Calculated properties

According to GGA-PBEsol, a neutral Ca monovacancy in trigonal CaCuBi in P31m (cell size N<sub>atoms</sub> = 27) has a density of states within about 0.4 eV of the Fermi level of 0.284 states/eV per atom.
According to GGA-PBEsol, a neutral Pt monovacancy (site 1 of 3) in trigonal TiPt<sub>3</sub>Si<sub>6</sub> in P3m1 (cell size N<sub>atoms</sub> = 30) has a density of states within about 0.4 eV of the Fermi level of 0.394 states/eV per atom.
According to SOGGA, trigonal Ba<sub>3</sub>Ru<sub>2</sub>ZnO<sub>9</sub> in P-3m1 has a density of states within about 0.4 eV of the Fermi level of 0.587 states/eV per atom.
According to HSE, a neutral As monovacancy (site 1 of 3) in monoclinic In<sub>5</sub>GaAs<sub>3</sub>Sb<sub>3</sub> in Cm (cell size N<sub>atoms</sub> = 36) has a computed widest gap near the Fermi level of 0.261 eV and a computed gap between filled and empty levels of 0.000 eV.
According to HSE, substitutional Pb on the Ga site in monoclinic GaAl<sub>2</sub>Sb<sub>3</sub> in P2 (substitution level 1/4) has a computed widest gap near the Fermi level of 0.334 eV and a computed gap between filled and empty levels of 0.000 eV.
According to HSE, cubic LiScIrSb(110) in F-43m (4.5 Å slab) (remark: doubtful: it includes the strain energy of another functional's geometry) has a surface energy of 1.23 J/m².
According to PET-OMat-S (machine-learned potential), a neutral Ag monovacancy in monoclinic Ag<sub>4</sub>Cu in C2/m (in the copper-rich limit, using a cell of 30 atoms) has a defect formation energy of 0.82 eV.
According to GGA-PBEsol, a neutral Al monovacancy (site 1 of 3) in tetragonal Ti<sub>2</sub>PdAl<sub>8</sub> in P4/mmm (cell size N<sub>atoms</sub> = 44) has a density of states within about 0.4 eV of the Fermi level of 0.481 states/eV per atom.
According to r²SCAN, a neutral Pd monovacancy (12-fold site) in tetragonal Pd<sub>5</sub>SnGe in P4/mmm (pure-element reservoirs, 28-atom supercell) has a defect formation energy of 1.17 eV.
According to GGA-PBEsol, a Cl substitutional on S (next to 2 Hf and 1 Zr) in a sheet of TiZrHfS6 (doped with 8.33% chlorine) (remark: doubtful) has a work function of 5.38 eV.
At the sX-LDA level, substitutional Re on the In site in wolframite-type InVO<sub>4</sub> (substitution level 1/4) shows a computed gap between filled and empty levels of 0.983 eV, a net spin moment of the cell of 4 μB and a largest spin moment on one atom of 3.066 μB.
According to PBEsol+SOC, GdTaO4 in P2/c has a net moment of 1.16 μB per atom. When GdTaO4 (C2/c) is measured, the saturation moment per atom is 1.147 μB (powder, saturating magnetisation at 2 K and 9 T).
At the GGA-PBEsol level, monoclinic CoTi<sub>2</sub>Se<sub>4</sub>(001) in C2/m (10.7 Å slab) shows a density of states within about 0.2 eV of the Fermi level of 0.583 states/eV per atom, a spin polarisation near the Fermi level of 7.56 % and a largest spin moment on one atom of 0.474 μB.
According to HSE, a neutral Sn monovacancy in orthorhombic SnSi<sub>5</sub> in Cmc2<sub>1</sub> (in the silicon-rich limit, using a cell of 36 atoms) (remark: doubtful: it includes the strain energy of another functional's geometry) has a defect formation energy of 4.34 eV.
At the vdW-DF3-opt1 level, tetragonal WPtNi<sub>2</sub> in I-4m2 shows a density of states within about 0.2 eV of the Fermi level of 0.672 states/eV per atom and a mean Fermi velocity of 3.126 10⁵ m/s.
According to EAM (force field), tetragonal Ag<sub>7</sub>Al in I4/mmm has a volume of 17.0 Å³ per atom.